formula & space group & system & expt. & theory & remark & calculated bandgap energy [eV] \\
\hline
NbVRu4Zn2 & P4/mmm & -1% uniaxial strain along [110] & - & DFT-r2SCAN & - & 0.00 \\
vanadium molybdenum oxide (V$_2$MoO$_6$) & P$\bar{3}$1m & on the lattice of Nb2MoO6 & - & MS-PBEl & - & 0.00 \\
ordered Si$_{0.5}$Ge$_{0.5}$O$_2$ & Cmmm & - & - & GW (G0W0 from PBE) & - & 5.70 \\
Sc$_2$O$_2$Se & P$\bar{3}$m1 & on the lattice of Tm2O2Se & - & DFT-HSE06 & - & 1.82 \\
intermetallic Fe$_2$Ir$_5$ & Immm & - & - & DFT-HSE06 & not the ground state & 0.00 \\
rubidium tin telluride (Rb$_2$Sn$_3$Te$_5$) & C2/m & - & - & DFT-HSE06 & - & 0.44 \\
magnesium metagermanate & P2$_1$/m & +1.5% uniaxial strain along [010] & unstrained MgGeO3 (Pbca): optical gap = 5.68 eV (polycrystal, 295 K, diffuse reflectance) & vdW-DF-cx & - & 3.16 \\
calcium metaborate & I4/m & - & - & r2SCAN+D3(BJ) & - & 6.30 \\
calcium magnesium telluride (Ca$_4$MgTe$_5$) & R$\bar{3}$m & at 6 GPa & - & SOGGA & - & 1.07 \\
anatase-type tin dioxide & - & on the lattice of ZrO2 & unstrained SnO2 (tetragonal): band gap = 3.6 eV (bulk value) & r2SCAN+SOC & - & 1.83 \\
Hg$_3$Be$_4$S$_3$Te$_4$ & R3m & - & - & DFT-HSE06 & - & 0.00 \\
SnC$_9$Si$_2$ & P$\bar{4}$m2 & +3.6% uniaxial strain along [110], other dimensions held & - & DFT-HSE06 & - & 0.63 \\
Co$_4$As$_4$Te$_3$Se & R3 & - & - & DFT-r2SCAN & - & 0.51 \\
zirconium tantalum carbide (ZrTa$_3$C$_4$) & Pm$\bar{3}$m & - & - & DFT-HSE06 & - & 0.00 \\
Li$_4$OBr$_2$ & I4/mmm & +1% biaxial strain in the (110) plane & - & r2SCANh & - & 6.11 \\
intermetallic Y$_2$AuPd$_3$ & P4mm & +1.5% uniaxial strain along [100], other dimensions held & - & DFT-PBEsol & - & 0.00 \\
titanium platinum germanide (TiPt$_6$Ge$_6$) & P6/mmm & - & - & HISS & - & 0.00 \\
intermetallic TiCu$_2$Pt & P4/mmm & on the lattice of TiRu2Pt & - & DFT-PBEsol & - & 0.00 \\
Sb$_4$TeSe$_3$Br$_4$ & P3m1 & - & - & TPSSh & - & 1.43 \\
hafnium palladium silicide (HfPdSi) & Pnma & +1.5% biaxial strain in the (001) plane & - & HSE03 & - & 0.00 \\
intermetallic CoPt$_3$Ni$_4$ & Imm2 & +2% biaxial strain in the (100) plane & - & LDA (VWN) & - & 0.00 \\
PtCu4Ni2 & P-1 & - & - & DFT-PBEsol & - & 0.00 \\
intermetallic FePt$_2$Ni & P4/mmm & - & - & DFT (LDA) & - & 0.00 \\
PtS & P42/m & - & PtS (P42/mmc): optical gap = 1.4 eV (at an unstated temperature, by diffuse reflectance) & BLYP & - & 0.20 \\